Crystal; Space group; Case; Theory; Remark; Result; expt.
TaRuPtCu; Pmmm; -; r2SCAN+rVV10; -; energy of formation -0.42 eV/atom; -
Ag₂Bi₂O₂SSe; P4mm; -; vdW-DF2; -; lowest optical phonon at the zone centre (negative if imaginary) -62.29 cm⁻¹; -
LiMg₃Ge₈; R3̄m; -; r2SCAN meta-GGA; -; volume 20.4 Å³/atom; -
CNH₆F; R3m; -; DD-PBE0; -; calculated band gap 11.34 eV; -
Cd₂Zn₂S₃Se; Cmm2; +3.6% uniaxial strain along [010], other dimensions held; DFT (PBEsol); doubtful; static permittivity 10.6; -
Sn₆SiO₈; F4̄3m; -; MS-B86bl; -; energy of formation -1.44 eV/atom; -
TiIrRhGa; I-4m2; -; PET-OMAD-S (machine-learned potential); -; lowest optical phonon at the zone centre (negative if imaginary) 132.5 cm⁻¹; -
WC-type NbN; P-6m2; -3% uniaxial strain along [11-20]; vdW-DF3-opt2; without LO-TO splitting; top optical phonon 550 cm-1; -
ZnPb3Te4; P-43m; -; HSE06 hybrid DFT; -; volume 42.7 Å³/atom; -
BeMn₃S₄; Cm; -; SevenNet-0+D3(BJ) (machine-learned potential); doubtful; bulk modulus 11 GPa; -
In₃Ga₅P₂As₆; R3m; +3.6% shear strain between [1-100] and [0001]; r2SCAN meta-GGA; -; lowest optical phonon at the zone centre (negative if imaginary) 26.24 cm⁻¹; -
Ac₄Se₃SCl₄; P4̄3m; -; r2SCAN meta-GGA; -; "highest zone-centre vibration of the computed cell 223.6 cm⁻¹; energy of mixing from AcSCl and AcSeCl in the F-43m structure 2.115 meV/atom"; -
RbTaF3; Pm-3m; -2.25% biaxial strain in the (001) plane; r2SCAN meta-GGA; -; lowest optical phonon at the zone centre (negative if imaginary) 77.08 cm⁻¹; -
Tl2CdZnF6; P4/mmm; +2.4% biaxial strain in the (001) plane, other dimensions held; r2SCAN meta-GGA; -; "lowest optical phonon at the zone centre (negative if imaginary) -35.92 cm⁻¹; mean electronic relative permittivity 3.074; long-wavelength refractive index (mean over directions) 1.753; birefringence (extraordinary less ordinary index) 0.008"; -
La₃LuAg₄O₄; I4mm; -; rev-vdW-DF2; -; density of states within about 0.4 eV of the Fermi level 0.236 states/eV per atom; -
Sr2HfPtO6; C2/m; +3% biaxial strain in the (001) plane, other dimensions held; HSE06 hybrid DFT; -; calculated smallest direct gap 3.287 eV; -
rock-salt MgSe; Fm-3m; -; r2SCAN meta-GGA; -; "lattice constant a 5.464 Å; density 4.206 g/cm³; mean distance to the nearest neighbour 2.732 Å; mean distance from Se to its 6 nearest neighbours 2.732 Å"; a = 5.462 Å (rock salt), density = 4.2 g/cm³ (rock salt)
Ca₂HgNSb; P4/mmm; -; TM; -; calculated band gap 0.00 eV; -
AgSbSe; Pnma; -; DFT (PBEsol); -; bulk modulus 46 GPa; -
Rb2KBr3; P-3m1; -; HSE06 hybrid DFT; -; calculated band gap 5.43 eV; -
γ-MgH₂; Pbcn; started as Pca21; HSE06+BSE; -; "binding energy of the lowest direct exciton 0.456 eV; refractive index at 589 nm with excitons 2.130"; MgH2 (P42/mnm): refractive index = 1.96 (at 589 nm, greatest principal value)
Sn₂TaSb₃O₁₂; P1; -; vdW-DF-cx; doubtful: it includes the strain energy of another functional's geometry; energy of mixing from SnSb2O6 and SnTa2O6 in the C2/c structure -8.926 meV/atom; -
Hf₂Ge; I4/mcm; +4.5% uniaxial strain along [100]; HISS+SOC; -; calculated band gap 0.00 eV; unstrained Hf2Ge (I4/mcm): band gap = 0 eV (metallic, no gap)
In₄N₂PAs; I4̄; +1.5% biaxial strain in the (001) plane; r2SCAN meta-GGA; -; strain normal to the (001) plane -1.978 %; -